Calculations on Co₂Al₅ (C2/m) with DFT-LDA yield a N(E) within ~0.2 eV of EF of 0.408 states/eV per atom.
With MACE-MPA-0 (machine-learned potential), we obtain for Li₂SO (P6₃mc) (remark: doubtful: the cell and its end members may not have kept one structure) a LiO–LiS mixing energy (P63/mmc endmembers as reference) of -1.816 meV per atom.
Calculations on the (100) face of CdSnO₃ (C2/m) (5.8 Å thick film) with r2SCAN meta-GGA yield a calculated minimum direct band gap of 1.438 eV. As measured, bulk CdSnO3 (Pnma) has an optical gap of 3.0 eV (at an unstated temperature).
Calculations on a neutral Ti monovacancy in TiTaSi₄ (Amm2) (30-atom simulation cell) with GGA-PBEsol yield an average outward breathing displacement of the defect's nearest neighbours of -0.106 Å and a largest displacement of a host atom of 0.182 Å.
With AM05, we obtain for Hf substituting for W (site 2 of 2) in WMoN2 (P3m1) (1 in 8) (remark: doubtful: it includes the strain energy of another functional's geometry) an energy of substitution of -2.42 eV.
Calculations on the (110) surface of zinc-blende GaP (F-43m) (9.6 Å film) with r2SCAN meta-GGA yield a surface energy per unit area of 0.92 J/m². As measured, the (110) surface of GaP (F-43m) has a surface energy of 1.9 J/m² (zinc-blende, (110) face).
With GGA-PBEsol, we obtain for a neutral La interstitial in LaYNb2O8 (C2) (24-atom cell) (remark: doubtful) a net μ_spin per cell of 0.412 Bohr magnetons and a highest spin magnetic moment among all atomic sites of 0.097 Bohr magnetons.
With DFT-LDA, we obtain for a neutral vanadium monovacancy in 211 MAX phase V₂AlC (32-atom simulation cell) a N(E) within ~0.4 eV of EF of 0.564 states/eV per atom.